## MnFeP2Te6, sheet
PBEsol results
remark: doubtful
work function: 4.5 eV

## Sn2Ge5Si (#121), -1% isotropic strain within the (001) plane
PBEsol results
strain energy: 1.857 meV atom⁻¹
mean in-plane stress (negative in compression): -1.123 GPa

## Mn2Cu3Ni3 (P4mm)
PBEsol results
average DOS within approximately ±0.2 eV of the Fermi level: 0.341 states/eV per atom
spin polarization near the Fermi level: 25.46 %
largest local magnetic moment (spin contribution): 3.347 Bohr magnetons

## Pt5InAl (#123)
PBE results
bulk modulus B: 180 GPa

## HfSi2C3 (P63mc), on the lattice of TiSi2C3
PBE results
nearest-neighbor distance averaged over all atoms: 1.893 Å
mean distance d_avg of the 4 nearest atoms from the Hf site: 2.076 Å

## InAlPSb (R3m), -2.4% biaxial strain in the (0001) plane
PBEsol results
atomic volume: 26 Å³/atom

## Co4V4Ge7 (I4/mmm)
PBE results
atomic volume: 13 Å³/atom

## 51R-SiC, +1.6% (0001) biaxial strain, out-of-plane dimension fixed
PBE results
nearest-neighbor distance averaged over all atoms: 1.907 Å
shortest bond length from Si to its first coordination sphere: 1.904 Å
longest Si–neighbour distance in the first coordination sphere: 1.921 Å

## B2CS (R3m)
LDA results
theoretical bandgap energy: 0.8 eV

## PbTiO3 (#99), +2.4% isotropic strain within the (100) plane
LDA results
remark: without LO-TO splitting
top zone-centre optical mode: 646 cm^-1
measured: unstrained PbTiO3 (tetragonal, P4mm): highest zone-centre phonon 794 cm⁻¹ (single crystal, A1(LO3) mode, Raman)

## ZnIrP2 (#160)
PET-OMat-S (machine-learned potential) results
remark: without LO-TO splitting
top zone-centre optical mode: 370 cm^-1

## LiFeZr2F11 (C2/m)
r²SCAN results
net magnetization: 0.3 μB per atom

## HfTiBr5Cl3 (#1)
PBE results
theoretical bandgap energy: 1.7 eV

## Pb7SiC8 (#156)
rev-vdW-DF2 results
atomic volume: 17 Å³/atom

## CdTe (#181)
Stillinger-Weber (force field) results
remark: without LO-TO splitting
top zone-centre optical mode: 173 cm^-1
measured: CdTe (F-43m): highest zone-centre phonon 141 cm⁻¹ (Raman scattering)

## Pt3Pb2TeS (#160)
PBE results
atomic volume: 24 Å³/atom

## Zn6STe5 (#115)
LDA results
remark: doubtful: it includes the strain energy of another functional's geometry
heat of formation: -0.4 eV/atom

## Ba3TaTi2O9 (#123)
PBE results
atomic volume: 14 Å³/atom

## SnSSe, sheet, in-plane uniaxial ε = -0.75%, ⊥ shortest lattice translation
vdW-DF2 results
strain energy: 0.396 meV atom⁻¹
in-plane uniaxial stress (+ tensile, − compressive): -0.372 N/m

## CsW2O6 (Fd-3m)
PBE results
atomic volume: 16 Å³/atom

## GaY2N3 (P3m1)
PBEsol results
crystallographic density Dx: 5.119 g/cm³
nearest-neighbor distance averaged over all atoms: 2.096 Å
lattice parameter a: 3.659 Å
unit-cell edge length c: 16.20 Å
mean distance d_avg of the 4 nearest atoms from the Y site: 2.221 Å

## SnCuO2 (#99), using the SnCdO2 cell parameters
PBE+D3(BJ) results
theoretical bandgap energy: 0.0 eV

## Ca2Co3Si4 (#72)
PBE results
largest local magnetic moment (spin contribution): 0.000 Bohr magnetons

## InCuO (#15)
r²SCAN results
heat of formation: -0.5 eV/atom

## SiGe (#160), -3% (11-20) biaxial strain, out-of-plane dimension fixed
Tersoff (force field) results
strain energy: 27.17 meV atom⁻¹
mean in-plane stress (negative in compression): -7.296 GPa

## Al5C3N (#194), uniaxially strained by +2% along [0001]
PBEsol results
εs: 21

## body-centered tetragonal In
MACE-MPA-0 (machine-learned potential) results
remark: doubtful
relative energy vs. the I-43m polymorph: -13.11 meV atom⁻¹

## Ni15Al4Ge (#123)
CHGNet 0.3.0 (machine-learned potential) results
atomic volume: 11 Å³/atom

## CuSn5O6 (#99), +1.2% isotropic strain within the (001) plane
LDA results
atomic volume: 16 Å³/atom

## InGa2Al2As5 (#119), +2% isotropic strain within the (001) plane
revPBE results
strain energy: 5.747 meV atom⁻¹
mean in-plane stress (negative in compression): 1.747 GPa

## GaYN2 (#156)
PBE results
crystallographic density Dx: 5.134 g/cm³
nearest-neighbor distance averaged over all atoms: 2.057 Å
lattice parameter a: 3.530 Å
unit-cell edge length c: 16.78 Å
mean distance d_avg of the 4 nearest atoms from the Y site: 2.218 Å

## La2WS6 (#148), external pressure of 1.5 GPa
r²SCAN results
remark: doubtful
average DOS within approximately ±0.2 eV of the Fermi level: 0.111 states/eV per atom